First-principles data

| compound | symmetry | case | method | remark | result | experiment |
|---|---|---|---|---|---|---|
| CdTiN$_2$ | P3m1 | - | PBEsol | - | hole mass (harmonic mean over directions) 0.368 m_e | - |
| NbRu$_5$Si$_4$ | P4/mmm | - | PBEsol | without LO-TO splitting | top optical phonon 456 cm⁻¹ | - |
| Rb2SiH6 | Fm-3m | -3% biaxial strain in the (111) plane, other dimensions held | mTASK | - | mean electron mass 0.48 electron masses | - |
| HfZr$_4$N$_5$ | I4/mmm | - | PBEsol | - | volume 11.7 Å³ per atom | - |
| SrTe3 | P-421m | at 0.5 GPa | HSE06 | - | computed smallest direct gap 1.563 eV | - |
| Ti$_6$MoCu | Pmmm | - | r2SCAN | - | lattice constant a 3.140 Å; lattice constant b 6.065 Å; lattice constant c 6.758 Å; density 5.763 g/cm³; mean distance to the nearest neighbour 2.712 Å | - |
| C12H10Cl2HgN2O4 | P-1 | -4.5% biaxial strain in the (001) plane | r2SCAN+D3(BJ) | - | volume 10.4 Å³ per atom | unstrained C12H10Cl2HgN2O4 (P-1): volume = 11.63 Å³/atom (298 K, diffraction) |
| ScTiHf$_2$Pd$_{12}$ | I4/mmm | -1.5% uniaxial strain along [100] | PBEsol | - | volume 15.0 Å³ per atom | - |
| CdGa$_4$Sb$_4$Se | R3m | - | mBEEF | doubtful: the gap is so narrow that the bands may be inverted | mean electron mass 0.02 electron masses | - |
| Y$_2$Mg$_3$Si$_2$ | C2/m | - | r2SCAN | - | bulk modulus 65 GPa | - |
| RbIn$_2$TiCl$_6$ | R3 | -0.75% biaxial strain in the (0001) plane | r2SCAN | - | net moment 0.10 μB per atom | - |
| TiNb2AlC2 | P63/mmc | - | LDA | - | density of states within about 0.4 eV of the Fermi level 0.296 states/eV per atom | - |
| Cd$_6$S$_2$SeTe$_3$ | Cm | +2% biaxial strain in the (001) plane | r2SCAN | - | mean electron mass 0.10 electron masses | - |
| CBr$_2$Se$_4$ | Pna2$_1$ | -1.5% uniaxial strain along [010] | HSE06+D3 | - | computed smallest direct gap 2.624 eV; energy relative to the unstrained cell 0.091 meV/atom; uniaxial stress, positive in tension -0.073 GPa | - |
| UGe$_3$ | Pm-3m | - | rVV10 | - | volume 19.3 Å³ per atom | volume = 18.60 Å³/atom (diffraction) |
| Fe$_3$Co$_2$Pt$_6$Ni | Amm2 | at 1.5 GPa | PET-OMat-S (machine-learned potential) | - | volume 13.0 Å³ per atom | - |
| La$_2$PdCuO$_6$ | R-3 | +1% biaxial strain in the (0001) plane | mBEEF | - | volume 12.4 Å³ per atom | - |
| CaPt$_2$Au$_4$ | I4/mmm | +2.4% uniaxial strain along [110], other dimensions held | LDA | - | density of states within about 0.2 eV of the Fermi level 0.417 states/eV per atom | - |
| CdMnSSe | Pmm2 | on the lattice of CdZnSSe | r2SCAN | - | largest spin moment on one atom 4.299 μB | - |
| Cu4InSn2Sb | Pmm2 | - | r2SCAN | - | density 8.303 g/cm³; mean distance to the nearest neighbour 2.579 Å; lattice constant a 3.819 Å; lattice constant b 4.069 Å; lattice constant c 9.373 Å; mean distance from the Cu site to its 9 nearest neighbours 2.734 Å | - |
| ZnSnCl$_6$ | P312 | - | MACE-MPA-0 (machine-learned potential) | - | shear modulus (Hill average) 11.90 GPa; Young's modulus (Hill average) 31.58 GPa; elastic constant C11 48.71 GPa; elastic constant C12 22.04 GPa; elastic constant C13 17.26 GPa; elastic constant C33 63.53 GPa | - |
| ScNb$_3$Co$_8$ | R3m | on the lattice of ScZr3Co8 | PBEsol | - | net moment 0.23 μB per atom | - |
| Cd$_4$Mg$_2$SeTe$_5$ | Cm | on the lattice of Hg4Mg2SeTe5 | r2SCAN | - | mean distance to the nearest neighbour 2.764 Å; mean distance from the Cd site to its 4 nearest neighbours 2.817 Å | - |
| Ba$_2$Bi$_2$O$_5$ | P2$_1$/c | at 4.5 GPa | r2SCANh | - | computed smallest direct gap 2.901 eV | - |